Computed values

r²SCAN run on Ba2ScNbO6 (space group Pmm2, No. 25) finished: computed min. direct gap = 1.730 eV
HSE06@PBE run on LaAlO3 (space group I4/mcm, No. 140) finished: computed min. direct gap = 5.364 eV [experiment: LaAlO3 (R-3c): band gap = 5.6 eV (single crystal, optical measurement)]
SCAN run on CsLaNF (space group R3m), +3% uniaxial strain along [11-20], other dimensions held finished: computed min. direct gap = 1.616 eV
PBE+D3(BJ) run on HfPtS4 (space group P2/m, No. 10), +0.8% [001] uniaxial strain finished: computed min. direct gap = 0.905 eV
HSE06 run on ScInN2 (space group P4/nmm, No. 129) finished: computed min. direct gap = 1.716 eV
GW (G0W0 from LDA) run on rhombohedral BaTiO3, (0001) plane strained biaxially by +2% finished: computed min. direct gap = 4.605 eV [experiment: unstrained BaTiO3 (P4mm): smallest direct gap = 3.05 eV (298 K, optical absorption)]
PBE run on bütschliite K2CaC2O6, (0001) plane strained biaxially by -0.5% finished: computed min. direct gap = 4.352 eV
LDA run on Y2TaNbO8 (space group Pnc2, No. 30) finished: computed min. direct gap = 2.977 eV
PBEsol run on CdSnGe2O7 (space group C2, No. 5), (001) plane strained biaxially by -0.8% finished: computed min. direct gap = 1.976 eV
HSE06@PBE run on PbF2 (space group Fm-3m), -1.5% biaxial strain in the (111) plane finished: computed min. direct gap = 5.812 eV [experiment: unstrained PbF2 (cubic, Fm-3m): band gap = 5.0 eV]
HSEsol run on B5AlN6 (space group R3, No. 146) finished: computed min. direct gap = 6.909 eV
r²SCAN run on Sr2SbF (space group P4/mmm, No. 123) finished: computed min. direct gap = 0.280 eV
GFN1-xTB (tight binding) run on WSSe (space group P-3m1), -1% biaxial strain in the (0001) plane finished: computed min. direct gap = 1.223 eV [experiment: WSSe (alloy, P63/mmc): optical gap = 1.77 eV (1 layer, micro-photoluminescence peak)]
PBEsol+D3(BJ) run on Li4Cl3Br (space group C2/m), +1.5% biaxial strain in the (001) plane finished: computed min. direct gap = 5.432 eV
HSE06 run on BaSe3 (space group P-421m, No. 113), +1.5% [100] uniaxial strain finished: computed min. direct gap = 1.785 eV [experiment: unstrained BaSe3 (P-421m): smallest direct gap = 1.7 eV (powder, optical absorption edge)]
AM05 run on Mg5SSe4 (space group R3m) finished: computed min. direct gap = 2.636 eV
PBE0@PBE run on B3 AlSb, (001) plane strained biaxially by -0.8% finished: computed min. direct gap = 2.919 eV [experiment: unstrained AlSb (zincblende, F-43m): smallest direct gap = 2.3 eV (0 K, at zone centre)]
LAK run on B3ScAl2N6 (space group P31m, No. 157) finished: computed min. direct gap = 4.284 eV
LDA run on AlNbO4 (space group P-1, No. 2) finished: computed min. direct gap = 2.880 eV
HSE06@PBE run on ZnAl2O4 spinel (space group Fd-3m), +0.75% uniaxial strain along [111] finished: computed min. direct gap = 5.851 eV
HSE06@PBE run on Mo2SSe3 (space group P3m1), +1.5% biaxial strain in the (0001) plane, other dimensions held finished: computed min. direct gap = 1.498 eV
HSEsol run on Cu2O (space group Pn-3m, No. 224), +3% axial strain along [111] at fixed cross-section finished: computed min. direct gap = 1.924 eV [experiment: unstrained Cu2O (Pn-3m): band gap = 2.1 eV (direct)]
mBJ run on Pb2ZrTiO6 (space group Amm2, No. 38), (001) plane strained biaxially by +0.75% finished: computed min. direct gap = 2.948 eV
PBE+D3(BJ) run on BeIBr (space group Ima2, No. 46), (001) plane strained biaxially by -2.4% finished: computed min. direct gap = 4.407 eV
GLLB-SC run on LiCaAlF6 (space group P-31c), +2% biaxial strain in the (0001) plane, other dimensions held finished: computed min. direct gap = 13.36 eV [experiment: unstrained LiCaAlF6 (Li2ZrF6 type, P-31c): band gap = 12.65 eV]
GW (G0W0 from LDA) run on zinc-blende ZnS (space group F-43m, No. 216) finished: computed min. direct gap = 3.152 eV [experiment: band gap = 3.8 eV (cubic, single crystal)]
LDA run on YSc2InN4 (space group P2/m, No. 10) finished: computed min. direct gap = 0.705 eV
PW91 run on MgCl2 (space group P42/mnm, No. 136) finished: computed min. direct gap = 4.516 eV [experiment: MgCl2 (R-3m): band gap = 7.5 eV (estimated from Cl K X-ray emission and absorption spectra)]
HSE06@PBE run on Pb2BiTaO6 (space group Amm2, No. 38), (001) plane strained biaxially by +1.6% finished: computed min. direct gap = 2.997 eV
rev-vdW-DF2 run on fluorite-type SrF2 finished: computed min. direct gap = 6.728 eV
HSE06@PBE run on Ge4SSeTe2 (space group Pm, No. 6) finished: computed min. direct gap = 0.864 eV
GW (G0W0 from PBE) run on HfTi2GeO8 (space group Pmm2, No. 25) finished: computed min. direct gap = 4.180 eV